Br3F (space group Cmc21), at 4 GPa by HSE06+D3 => volume 23.4 Å³/atom
CdMg4STe4 (space group Imm2) by SG4 => volume 31.1 Å³/atom
TiSi2Se6 (space group P-31m) by MS1 => volume 20.7 Å³/atom
wurtz-stannite MgCu2SiSe4, +2.4% uniaxial strain parallel to [010] by r²SCAN+D3(BJ)-ATM => volume 21.9 Å³/atom; vs expt.: unstrained MgCu2SiSe4 (Pmn21): volume 21.98 Å³/atom (293 K, diffraction)
MgZnTe2 (space group P-4m2), (100)-plane biaxial strain: +1% by DFT-PBEsol => volume 30.9 Å³/atom
Li2CaMg3Au6 (space group Cmmm) by OFR2 => volume 17.6 Å³/atom
RbLiSnCl6 (space group P312) by DFT-PBEsol => volume 29.5 Å³/atom
Cu2Al7 (space group P-31m) by AM05 => volume 14.9 Å³/atom
LuIn2Ga2N5 (space group Imm2) by DFT (r2SCAN) => volume 14.0 Å³/atom
Au2Te2Se (space group C2/m) by optB88-vdW => volume 24.9 Å³/atom
CaMg (space group Pm-3m) by DFT (r2SCAN) => volume 31.3 Å³/atom
Ta8Al (space group I4/mmm), +0.5% biaxial strain in the (001) plane by r²SCAN+SOC => volume 17.9 Å³/atom
antiperovskite Ti3AlC, +0.75% uniaxial strain parallel to [110] by hybrid DFT (HSE06) => volume 14.3 Å³/atom
Rb2Te5 (space group C2/m) by PET-OMAD-S (machine-learned potential) => volume 37.4 Å³/atom
Ti2Pt (space group I4/mmm) by DFT (r2SCAN) => volume 15.9 Å³/atom
TaNi2 (space group P6/mmm) by r²SCAN+rVV10 => volume 12.8 Å³/atom; vs expt.: TaNi2 (I4/mmm): volume 13.23 Å³/atom (diffraction)
InGaTe2 (space group I4/mcm), -0.5% uniaxial strain parallel to [100] by DFT (r2SCAN) => volume 30.6 Å³/atom
AsOF (space group Pna2_1) by PET-OMat-S+D3(BJ) (machine-learned potential) (remark: doubtful: it relaxed to a cell whose proportions differ from the given one's by over 8%) => volume 17.1 Å³/atom
Heusler NbRu2Ga (space group Fm-3m) by hybrid DFT (HSE06) => volume 14.4 Å³/atom
TaNbAsP3 (space group Cm) by DFT-PBEsol => volume 16.1 Å³/atom
Pt4InGa3Ge4 (space group P-43m) by DFT (r2SCAN) => volume 18.3 Å³/atom
MgCd3Te4 (space group P-43m) by DFT (r2SCAN) => volume 34.9 Å³/atom
Ag3SnF7 (space group Cm) by DFT (LDA) => volume 12.9 Å³/atom
YZr2N3 (space group I4/mmm), (001)-plane biaxial strain: +1% by SevenNet-0 (machine-learned potential) => volume 13.2 Å³/atom
PbSn2Te2Se (space group C2) by DFT-PBEsol (remark: doubtful: it relaxed to a cell whose proportions differ from the given one's by over 8%) => volume 30.2 Å³/atom
L21 FeCo2Ge by HISS => volume 11.6 Å³/atom
Ag3Co3Se5S (space group Cm) by DFT (r2SCAN) => volume 19.6 Å³/atom
Mn6AlGa2Si3 (space group Immm) by DFT (r2SCAN) (remark: doubtful) => volume 12.5 Å³/atom
Ti2Co (space group I4/mmm), at 4 GPa by PET-OMat-S (machine-learned potential) => volume 13.9 Å³/atom; vs expt.: Ti2Co (Fd-3m) at ambient pressure: volume 12.70 Å³/atom (diffraction)
La2FeAlO6 (space group I4/m), (001)-plane biaxial strain: +3% by DFT-PBEsol (remark: not the ground state) => volume 11.8 Å³/atom
L12 TaIr3, at 4 GPa by DFT-PBEsol => volume 14.5 Å³/atom; vs expt.: TaIr3 (Pm-3m) at ambient pressure: volume 14.70 Å³/atom (diffraction)
Mo10AlSn (space group C2/m) by PET-MAD-S 1.6 (machine-learned potential) => volume 15.9 Å³/atom